* Li9Mg2ZnO3 [P-3m1, no. 164]: MACE-MPA-0 (machine-learned potential) lowest zone-centre optic mode frequency (negative when imaginary) 77.56 1/cm
* Na3BiAs6Se12 [P-3, no. 147]: r²SCAN+rVV10 (remark: doubtful: it includes the strain energy of another functional's geometry) formation energy from the elements -0.42 eV atom⁻¹
* Cu2SiSe3 [Cc], +3% biaxial strain in the (100) plane: LC-ωPBE theoretical band-gap energy 5.84 eV
* Lu2C2N4O [C2/c, no. 15]: mBJ theoretical band-gap energy 4.92 eV
* NbS2 [R-3m, no. 166]: HISS near-Fermi-level density of states (DOS, window half-width ≈ 0.2 eV) 0.511 states/eV per atom, average electron speed at the Fermi level 5.265 10⁵ m/s
* Cu3Ge [P63/mmc, no. 194]: r²SCAN+rVV10 near-Fermi-level density of states (DOS, window half-width ≈ 0.2 eV) 0.251 states/eV per atom
* CaLa2GeO6 [R-3, no. 148]: r2SCAN meta-GGA formation energy from the elements -3.16 eV atom⁻¹
* In2Mg2O5 [P-3m1, no. 164]: HSE06 hybrid DFT theoretical band-gap energy 3.57 eV
* CoCu3Al6 [P3m1, no. 156], under uniaxial strain of -1.5% in the [1-100] direction: DFT (PBEsol) cell volume per atom 14.0 A^3/atom
* ZrTiPt2Si2 [R3m, no. 160]: SevenNet-0+D3(BJ) (machine-learned potential) second-order elastic constant C44 21.43 GPa, VRH Poisson's ratio 0.440, longitudinal acoustic velocity (polycrystalline average) 4.643 km s⁻¹, isotropic aggregate VS 1.523 km s⁻¹, Debye temperature from elastic wave velocities 198.1 K
* Nb2Ti3Cu4 [P-3m1, no. 164]: HSE06 hybrid DFT lowest zone-centre optic mode frequency (negative when imaginary) 49.86 1/cm
* LiTiSe2 [R-3m, no. 166], keeping the LiCrSe2 lattice: DFT (PBEsol) near-Fermi-level density of states (DOS, window half-width ≈ 0.2 eV) 0.518 states/eV per atom, average electron speed at the Fermi level 2.775 10⁵ m/s, spin polarisation near the Fermi level 29.78 %, largest on-site spin moment 0.530 Bohr magnetons
* NbMnAl [P63/mmc], spins alternating (11-20) planes: r2SCAN meta-GGA cell volume per atom 15.7 A^3/atom
* ZnCuAg3 [Cm, no. 8]: r2SCAN meta-GGA formation energy from the elements 0.04 eV atom⁻¹
* CaAg2SnS4 [I-42m, no. 121]: r2SCAN meta-GGA formation energy from the elements -0.81 eV atom⁻¹
* Ca2CoNi3 [C2/m, no. 12], +3.6% strain along [010], no Poisson relaxation: DFT (PBEsol) average nearest-neighbor distance ⟨dNN⟩ 2.622 angstrom, minimum first-shell coordination distance d_min of Co 2.472 angstrom, largest Co–ligand distance in the first coordination shell 2.507 angstrom
* Fe3PbTe2 [P63/mmc]: rVV10+SOC magnetic moment 1.14 μB per atom
* Cu2ZnGeTe4 [I-42m]: DFT-LDA (remark: doubtful: it includes the strain energy of another functional's geometry) formation energy from the elements -0.13 eV atom⁻¹
* Ni2SiO4 spinel: TPSS magnetic moment 0.00 μB per atom
* ReNiSn [P-43m, no. 215], under 10 GPa pressure: DFT (PBEsol) magnetic moment 0.00 μB per atom
* SrPdFeP2 [F222, no. 22]: PET-OMat-S (machine-learned potential) formation energy from the elements -0.72 eV atom⁻¹
* Fe3Pt2Ni [C2/m, no. 12]: r2SCAN meta-GGA formation energy from the elements -0.20 eV atom⁻¹
* ScCrO4 [I41/amd, no. 141], initial space group I41/amd: HSE06 hybrid DFT magnetic moment 0.17 μB per atom
* LiLa2NbO6 [R3, no. 146]: HSE06 hybrid DFT electron effective mass 2.08 mₑ
* Pb3Nb2TiO9 [P-3m1]: r2SCAN meta-GGA cell volume per atom 13.0 A^3/atom
* CsHgAlF6 [P312]: HSE06 hybrid DFT ρ 4.508 g cm⁻³, average nearest-neighbor distance ⟨dNN⟩ 2.010 angstrom, unit cell dimension a 5.688 angstrom, cell parameter along the c axis 6.238 angstrom, ⟨dNN⟩ (Al site, 6-fold coordination) 1.822 angstrom
* C14H14B2N2O12Pt [P-1, no. 2], under 1.5 GPa pressure: r²SCAN+D3(BJ) cell volume per atom 9.0 A^3/atom [experiment: C14H14B2N2O12Pt (P-1) at ambient pressure: volume = 10.03 Å³/atom (173 K, diffraction)]
* Ta5Mn [Cmmm, no. 65]: DFT (PBEsol) cell volume per atom 16.4 A^3/atom
* N-Nb2O5 [C2/m], -1.2% biaxial strain in the (001) plane: PET-MAD-S 1.6 (machine-learned potential) elastic strain energy 4.522 meV per atom, half-trace of the in-plane stress tensor (compression negative) -4.319 GPa
* CSe [Pnma, no. 62], under 1 GPa pressure: r²SCAN+D3(BJ) electron effective mass 0.90 mₑ
* C10H8Cl2CuI2N2 [P-1], +1% uniaxial strain along [100]: HSEsol (remark: doubtful) electron effective mass 2.91 mₑ
* Cd3CaO4 [Cmmm, no. 65], (001) plane strained biaxially by +1%: HSE06 hybrid DFT largest Cd–ligand distance in the first coordination shell 2.390 angstrom, relative change in the (001) interplanar spacing -0.849 %